Computed values

## PtSbF [P3m1, no. 156], P = 2 GPa
optB88-vdW results
volume: 18.7 Å3/atom

## wurtzite InP [P63mc, no. 186]
PET-OMAD-S (machine-learned potential) results
volume: 25.4 Å3/atom
experiment: InP (F-43m): volume = 25.41 Å³/atom (diffraction)

## SnCdS2 [P4/mmm]
DFT (LDA) results
volume: 21.0 Å3/atom

## hafnium tin oxide Hf3SnO8 [Immm, no. 71]
PET-OMat-S (machine-learned potential) results
volume: 12.7 Å3/atom

## fluorite-type CoSi2 [Fm-3m], at 12 GPa
DFT-PBE results
remark: without LO-TO splitting
highest-frequency Γ mode without LO–TO splitting: 371 cm-1

## Sr2HfFeO6 [Fm-3m], spins ferromagnetic
revPBE results
net spin moment: 0.20 Bohr magnetons per atom

## rock-salt CsCl [Fm-3m, no. 225], [111] axis strained uniaxially by +1%
GW (G₀W₀@PBE) results
calculated direct band gap: 7.637 eV
experiment: unstrained CsCl (CsCl type, Pm-3m): band gap = 8.3 eV (mostly low-temperature values)

## niobium tungsten carbide NbWC [P3m1, no. 156], [11-20] axis strained uniaxially by +0.5%
DFT-PBE results
density of electronic states g(E) within roughly 0.2 eV on either side of the Fermi level: 0.358 states/eV per atom
average Fermi velocity: 6.311 10⁵ m/s

## intermetallic W2CoAl5 [P4/mmm, no. 123], [100] axis strained uniaxially by +1%
DFT-PBEsol results
cell parameter along the c axis: 8.167 Å
volumetric mass density: 8.145 g/cm^3
mean nearest-neighbour distance: 2.647 Å
min. W–1NN distance: 2.647 Å
maximum distance from W to its first-shell neighbors: 2.851 Å
average lateral strain: -0.352 %

## Si2N2O [Cmc21], -1% uniaxial strain along [001]
PET-OMat-S (machine-learned potential) results
E_strain: 1.134 meV atom⁻¹
applied uniaxial stress (σ > 0 for tension): -3.033 GPa

## MgCd2ZnS4 [P3m1]
DFT-PBEsol results
mh* (harmonic average over directions): 0.442 m_e

## TiC [P3m1]
DFT-PBE results
volumetric mass density: 4.376 g/cm^3
mean nearest-neighbour distance: 2.050 Å
length of lattice vector a: 3.186 Å
cell parameter along the c axis: 12.92 Å
average Ti-site bond length (4 nearest neighbors): 2.103 Å
experiment: TiC (cubic, Fm-3m): density = 4.9 g/cm³